Q: What does r2SCAN give for Li3AlF6 (C2) (remark: without LO-TO splitting)?
A: The highest-frequency Γ mode without LO–TO splitting is 633 cm^-1.

Q: What does r2SCAN+rVV10 give for KHS (R3m, no. 160)?
A: The volume per atom is 22.4 A^3/atom.

Q: What does r2SCAN+rVV10 give for CaI2 (Fd-3m, no. 227)?
A: The formation energy is -1.84 eV per atom.
As measured, CaI2 (P-3m1) has a formation enthalpy of -535 kJ/mol (298 K).

Q: What does HSE06 give for ZnIO6N (P3, no. 143)?
A: The calculated E_gap is 4.42 eV.

Task: estimate the HSE06 result for PdRb2Cl6 (P-3m1, no. 164).
Answer: calculated E_gap 2.38 eV

Task: estimate the vdW-DF-cx result for ScI2F (Immm, no. 71).
Answer: calculated E_gap 1.43 eV

Task: estimate the DD-RSH-CAM with spin-orbit coupling result for Cs2NO2Cl (Pmm2, no. 25).
Answer: calculated E_gap 7.23 eV

Q: What does r2SCAN give for ZnAgF3 (R-3c, no. 167)?
A: The magnetic moment per atom is 0.00 μB/atom.

Task: estimate the PBE result for Cu2Mg2Sr3P4 (P-3m1, no. 164).
Answer: volume per atom 22.0 A^3/atom

Task: estimate the r2SCAN+rVV10 result for Ga2Ru (I4/mmm, no. 139).
Answer: formation energy -0.38 eV per atom
Measurements on Ga2Ru (Fddd) find a formation enthalpy of -123 kJ/mol (powder, high-temperature direct synthesis calorimetry).

Q: What does r2SCAN, of the electrons alone, at long wavelengths give for LiNbRhAl (F-43m)?
A: The refraction index is 5.000 and the birefringence Δn is 0.000.

Q: What does r2SCAN give for calcite-type AlBO3?
A: The clamped-ion dielectric permittivity ε(∞) is 3.04, the lowest optical phonon frequency ω_opt(Γ) is 322 cm^-1 and the maximum zone-center phonon frequency with LO-TO splitting is 1452 cm^-1.

Task: estimate the r2SCAN result for the InNd3C (111) surface (Pm-3m, no. 221) (remark: perhaps lowered by a distortion).
Answer: surface energy σ 1.07 J/m^2

Task: estimate the r2SCAN+rVV10 result for K2Pt3Te4 (Fmmm).
Answer: formation energy -0.63 eV per atom

Task: estimate the r2SCAN, of the electrons alone, at long wavelengths result for NaCu3Te2 (R-3m).
Answer: birefringence Δn 0.585

Task: estimate the rev-vdW-DF2 result for CsClF (I4/mmm, no. 139) (window: 120 400).
Answer: wavenumber of the most intense Raman band in the 120–400 cm⁻¹ region 391 cm^-1 and highest zone-centre vibrational wavenumber excluding the longitudinal-optical (LO) shift 391 cm^-1